Computed values

NiWSb2 (#194) by DFT (r2SCAN) => atomic volume 18.7 Å³/atom
KScS2 (#194) by DFT (r2SCAN) => atomic volume 23.1 Å³/atom; vs measured: KScS2 (R-3m): volume 22.76 Å³/atom (292 K, diffraction)
LaAgIn4Ga2 (#123) by DFT (r2SCAN) => atomic volume 23.8 Å³/atom
Ti5TaSb2 (#115) by DFT-PBEsol => atomic volume 17.2 Å³/atom
Ir4CuNi3 (#42) by MACE-MPA-0 (machine-learned potential) => atomic volume 13.0 Å³/atom
BiPSe3 (#11) by PET-MAD-S 1.6 (machine-learned potential) (remark: doubtful: it relaxed to a cell whose proportions differ from the given one's by over 8%) => atomic volume 26.9 Å³/atom
TaB12 (Fm-3m) by DFT-PBEsol => atomic volume 7.5 Å³/atom
La4Ir3Zn (#25), +3% uniaxial strain along [100] by DFT (r2SCAN) => atomic volume 24.9 Å³/atom
KGaGeO4 (#82) by DFT (r2SCAN) => atomic volume 16.4 Å³/atom
GaIn3N3As (#156) by DFT-PBEsol => atomic volume 17.0 Å³/atom
Mn3Nb2Ru3 (#65) by PET-OMat-S (machine-learned potential) => atomic volume 14.5 Å³/atom
MgNbFe2 (#225) by PET-OMat-S (machine-learned potential) => atomic volume 13.7 Å³/atom
Bi2Ge3O9 (#176) by DFT (r2SCAN) => atomic volume 15.0 Å³/atom; vs measured: volume 14.86 Å³/atom (diffraction)
Mn5CuGe2 (#38), -3% uniaxial strain along [010] by DFT (r2SCAN) => atomic volume 13.6 Å³/atom
tetragonal SrHfO3 (#140) by hybrid DFT (HSE06) => atomic volume 13.6 Å³/atom
Mg2Sc6O (#225) by DFT-PBEsol => atomic volume 20.3 Å³/atom